Crystal & Space group & System & Theory & Remark & Maximum zone-center phonon frequency (no LO-TO splitting) [cm-1] & observed \\
\hline
tetragonal H4K2Mg & I4/mmm, No. 139 & - & PBEsol & without LO-TO splitting & 1197 & - \\
tetragonal CaCo8Sn4Sr & I422, No. 97 & - & SevenNet-0 (machine-learned potential) & without LO-TO splitting & 226 & - \\
Hf2ZrVN4 & Pmmm & - & HSE06 & without LO-TO splitting & 569 & - \\
Na2FeC5N6H4O3 & Pnnm & -3% biaxial strain in the (001) plane & r2SCAN & without LO-TO splitting & 3792 & unstrained Na2FeC5N6H4O3 (Pnnm): highest zone-centre phonon = 3630 cm⁻¹ (FTIR) \\
orthorhombic C2H2N2S2 & Pbca, No. 61 & 1.5 GPa & rVV10 & without LO-TO splitting & 3106 & - \\
cubic CSe2 & Pa-3, No. 205 & 1.5 GPa & rVV10 & without LO-TO splitting & 1239 & - \\
SnReS4 & Pmma & - & PET-OMat-S (machine-learned potential) & without LO-TO splitting & 457 & - \\
monoclinic Al2BNP2 & Cm, No. 8 & - & SevenNet-l3i5 (machine-learned potential) & without LO-TO splitting & 831 & - \\